Simulation summary

Within r2SCAN, RhSn₂ intermetallic in I4/mcm, no. 140 (biaxially strained by +2% in the (001) plane, cell otherwise fixed) is found to have an electronic density of states near the Fermi level (within about 0.2 eV) of 0.379 states/eV per atom and a half-trace of the in-plane stress tensor (compression negative) of 5.194 GPa. Ni₃Ag₂IrCu₉ intermetallic in Cm, no. 8 was studied in PET-OMat-S (machine-learned potential) (remark: without LO-TO splitting), where its ω_max(Γ) equals 258 cm⁻¹. Ca2OSe in P4/nmm was studied in SevenNet-l3i5 (machine-learned potential), where its V/N equals 21.0 Å³ per atom. Within LDA (VWN), Fe₃Ni intermetallic in P2/m, no. 10 is found to have a net spin moment of 1.98 μB per atom. Within PBEsol, hafnium gallium silicide (Hf₂GaSi₂) in Immm, no. 71 is found to have an electronic density of states near the Fermi level (within about 0.2 eV) of 0.414 states/eV per atom. Within r²SCAN+D4, C₄H₃BrN₂ in P2₁/c, no. 14 (under an applied pressure of 1 GPa) is found to have a harmonic mean of the directional hole effective masses of 1.639 m₀. niobium selenide (Nb₂Se₃) in P2₁/m, no. 11 (+1.2% equibiaxial strain in (100)) was studied in GFN1-xTB (tight binding), where its electronic density of states near the Fermi level (within about 0.2 eV) equals 1.056 states/eV per atom and its half-trace of the in-plane stress tensor (compression negative) equals 1.411 GPa. trititanium aluminide (Ti₃Al) in Pm3̄n, no. 223 was studied in PET-MAD-S 1.6 (machine-learned potential), where its formation energy from the elements equals -0.20 eV atom⁻¹. When Ti3Al (P63/mmc) is measured, the formation enthalpy is -100 kJ/mol.